Crystal; Symmetry; System; Theory; Calculated minimum direct energy gap [eV]; lab value
stishovite (silicon(IV) oxide); -; (101) face, d_slab = 9.0 Å; DFT-PBEsol; 3.829; bulk SiO2 (P42/mnm): optical gap 8.75 eV (single crystal, 290 K, optical absorption threshold)
monoclinic Ga2TeSe; #8; 2D slab, 1-layer; PBE+D3(BJ); 1.541; GaTe0.5Se0.5 (alloy, monoclinic, C2/m): band gap 1.8 eV (nanostructure, photoluminescence)
cubic calcium dichloride; #225; (110) face, d_slab = 4.7 Å; HSEsol; 5.962; bulk CaCl2 (Pnnm): band gap 10.5 eV (single crystal, XPS and quantum yield)
2H-carborundum; #186; (11-20) face, d_slab = 9.3 Å, hydrogen termination; DFT-PBEsol; 2.707; bulk SiC (3C, F-43m): smallest direct gap 6.0 eV (298 K)
ZrSiC2; P63mc; (10-10) surface, 8.5 Å film; DFT-PBEsol; 0.459; -
anatase-type zirconium(IV) oxide; #141; (001) face, d_slab = 10.8 Å; DFT (LDA); 3.097; bulk ZrO2 (monoclinic, P21/c): smallest direct gap 5.3 eV (electron energy loss spectroscopy)
monoclinic Ga3AlP2As2; #8; (010) face, d_slab = 9.8 Å; HSE06@PBE; 1.983; -
PbSnSSe; R3m; (11-20) surface, 4.2 Å film; HSEsol; 2.022; -
cubic indium mononitride; -; (110) face, d_slab = 10.6 Å; DFT-HSE06; 1.088; bulk InN (zincblende, F-43m): band gap 0.61 eV (direct)
GeSiO4; I41md; -; DFT (LDA); 2.943; -
orthorhombic hafnium zirconate; #59; (010) face, d_slab = 3.6 Å; HSE03; 5.025; -
Sc4InN5; I4/m; (001) surface, 9.1 Å film; DFT-PBE; 1.193; -
lonsdaleite (carbon); #194; (0001) face, d_slab = 6.2 Å, hydrogen termination; DFT-PBEsol; 2.619; bulk C (Fd-3m): smallest direct gap 7.3 eV (ultraviolet reflectance with Kramers-Kronig analysis)
monoclinic WTeS; #12; -; HSE06@PBE; 1.538; -
ferroelectric orthorhombic hafnium(IV) oxide; -; (100) face, d_slab = 5.3 Å; HSE06@PBE; 5.891; bulk HfO2 (monoclinic, P21/c): smallest direct gap 5.61 eV (powder, 300 K, diffuse reflectance)
tetragonal lanthanum copper oxysulfide; #129; -; DFT-HSE06; 2.910; band gap 3.1 eV
trigonal In2AlSb3; #156; (11-20) face, d_slab = 4.5 Å; PBE0@PBE; 2.543; -
scheelite-type lutetium vanadate; -; (001) face, d_slab = 11.0 Å; SCAN; 2.850; bulk LuVO4 (I41/amd): band gap 3.76 eV (optical absorption)
In3NPSb; P3m1; (11-20) surface, 4.0 Å film; DFT-PBEsol; 1.374; -
monoclinic BiSbTe3; #12; -; DFT-HSE06; 0.339; -
monoclinic Tl3AsSe2S; #8; -; HSE06@PBE; 1.193; -
cuprite red copper oxide; -; -; DFT-PBE; 0.512; band gap 2.17 eV (cuprite, single crystal, 1.2 K, optical absorption)
monoclinic In2SeS; #8; 2D slab, 3-layer; DFT (LDA); 1.556; -
rhombohedral PbSnI6; #146; -; PBE+D3(BJ); 0.720; -